According to r2SCAN meta-GGA, FeCoPt4Ni4 (P4mm) has a volume per atom of 12.8 A^3/atom.

According to r2SCAN meta-GGA, YFeC2 (Amm2) (remark: doubtful) has a volume per atom of 12.3 A^3/atom.

At the DFT (PBEsol) level, AgCuAl (Imma) shows a volume per atom of 14.3 A^3/atom.

At the PET-OMAD-S (machine-learned potential) level, Ir₃Co (Pm3̄m) ((001) biaxial strain, ε = +1.2%) shows a volume per atom of 13.3 A^3/atom.

At the r2SCAN meta-GGA level, HgCu₂GeSe₂Te₂ (C2) shows a volume per atom of 25.9 A^3/atom.

According to PET-OMat-S (machine-learned potential), tetragonal zircon BVO (I4₁/amd) ((001) biaxial strain, ε = +1.2%) has a volume per atom of 15.1 A^3/atom. As measured, unstrained BiVO4 (I41/amd) has a volume of 14.63 Å³/atom (diffraction).

At the DFT (PBEsol) level, Pb₃Ba₄O₁₀ (I4/mmm) shows a volume per atom of 16.4 A^3/atom.

At the DFT (PBEsol) level, Ni₅Cu₅Co₂ (C2/m) shows a volume per atom of 10.8 A^3/atom.

According to PET-OMAD-S (machine-learned potential), ZnC₂N₂S₂ (C2/c) has a volume per atom of 17.4 A^3/atom.

According to r2SCAN meta-GGA, Mg2Ge2BiSb3 (C2) has a volume per atom of 32.1 A^3/atom.

According to HSE06 hybrid DFT, Pd₃PuC (Pm3̄m) has a volume per atom of 15.9 A^3/atom.

At the DFT (PBEsol) level, Ga₆As₅Sb (P3m1) shows a volume per atom of 23.6 A^3/atom.

According to AM05, InTa₂ (I4/mmm) has a volume per atom of 18.7 A^3/atom.

At the CHGNet 0.3.0+D3(BJ) (machine-learned potential) level, C₆H₁₀N₂O₄ (Ibam) (under 3 GPa) shows a volume per atom of 7.0 A^3/atom. As measured, C6H10N2O4 (Ibam) at ambient pressure has a volume of 8.17 Å³/atom (293 K, diffraction).

According to DFT-LDA, L10 PtNi (remark: doubtful) has a volume per atom of 12.5 A^3/atom.

At the DFT-LDA level, MnY₂S₄ (Fd3̄m) shows a volume per atom of 22.5 A^3/atom.

At the DFT (PBEsol) level, In₂Hf₃ (R3̄m) (under 1 GPa) shows a volume per atom of 20.9 A^3/atom.

At the BEEF-vdW level, Ga₂InSe₄ (P4̄2m) ((100) biaxial strain, ε = +2.4%) shows a volume per atom of 29.6 A^3/atom.

At the MACE-MPA-0 (machine-learned potential) level, Au₂PtLa (C2/c) shows a volume per atom of 22.2 A^3/atom.

According to DFT (PBEsol), Rb2HgF6 (Fm-3m) has a volume per atom of 17.9 A^3/atom.

According to SOGGA11, ThBi (R-3m) has a volume per atom of 28.8 A^3/atom.

According to HSE06 hybrid DFT, SnZrPb₂O₆ (Pmm2) ((001) biaxial strain, ε = -1%) has a volume per atom of 14.0 A^3/atom.

At the HSE06 hybrid DFT level, ZnCa₂AsSb (Cmc2₁) shows a volume per atom of 25.8 A^3/atom.

According to PET-OMat-S (machine-learned potential), MoWTl2O8 (Pmmm) (remark: doubtful: it relaxed to a cell whose proportions differ from the given one's by over 8%) has a volume per atom of 13.4 A^3/atom.